formula & space group & system & experimental value & theory & remark & result \\
\hline
Ba$_2$ScTaS$_6$ & R-3 & - & - & PBE & doubtful & electron effective mass m* 0.32 m₀ \\
Ta$_2$O$_5$ & Pbam & - & Ta2O5 (Pmmm): volume 12.73 Å³/atom (diffraction) & r²SCAN & - & volume per atom 17.3 Å3/atom \\
B2 PtZr & - & - & PtZr (A3): band gap 0 eV (a metal, no gap) & WC & - & calculated VBM–CBM gap 0.00 eV \\
CaPbNb$_2$O$_6$ & P4/mmm & - & - & SCAN & - & calculated VBM–CBM gap 0.00 eV \\
TiAgGe & I4/mmm & - & - & PBE & doubtful: it includes the strain energy of another functional's geometry & formation energy per atom -0.24 eV/atom \\
Ni$_2$SiO$_4$ & Fd-3m & - & formation enthalpy -328 kcal/mol (spinel, 298 K) & PBEsol & - & formation energy per atom -1.58 eV/atom \\
PbSnSTe & P4/mmm & at 1 GPa & - & PW91 & - & volume per atom 30.0 Å3/atom \\
CuAsO$_2$ & P3m1 & at 4 GPa & - & PBE & - & volume per atom 13.4 Å3/atom \\
Mg$_3$Ir & P6$_3$/mmc & - & - & r²SCAN & doubtful & density of electronic states g(E) within roughly 0.2 eV on either side of the Fermi level 0.304 states/eV per atom \\
L12 Ni3Ge & Pm-3m & - & - & vdW-DF2 & - & bulk modulus B 157 GPa \\
Ga$_7$P$_6$As & Imm2 & uniaxial strain ∥ [100]: -1% & - & PBE & - & d$_{max}$ from Ga to its first coordination shell 2.469 Å; mean strain normal to the load axis 0.211 % \\
Cs$_2$MgNiF$_6$ & P4/mmm & - & - & r²SCAN & - & calculated band gap on the k-point mesh, which may exceed the true gap (0 if below 0.1 eV) 3.15 eV \\
B1 InN & - & - & InN (P63mc): volume 15.39 Å³/atom (diffraction) & GFN1-xTB (tight binding) & - & volume per atom 14.3 Å3/atom \\
Ga$_8$PAs$_6$Sb & Pmm2 & (001) in-plane biaxial strain of +1% & - & PET-OMAD-S (machine-learned potential) & - & E$_{strained}$ − E$_{unstrained}$ 1.390 meV/atom; mean in-plane normal stress in the tension-positive convention 0.950 GPa \\
SnGe$_3$S$_4$ & Cmmm & - & - & PET-OMAD-S (machine-learned potential) & without LO-TO splitting & top zone-centre optical mode 241 cm^-1 \\
Hf$_2$Zr$_2$SnS$_{10}$ & P-3m1 & (0001) in-plane biaxial strain of +0.75% & - & PBE+D3(BJ) & - & a 3.655 Å; c-axis lattice parameter 28.63 Å; density 4.908 g/cm3; mean nearest-neighbor separation 2.560 Å; shortest Hf–neighbor distance in the first coordination shell 2.552 Å; d$_{max}$ from Hf to its first coordination shell 2.553 Å \\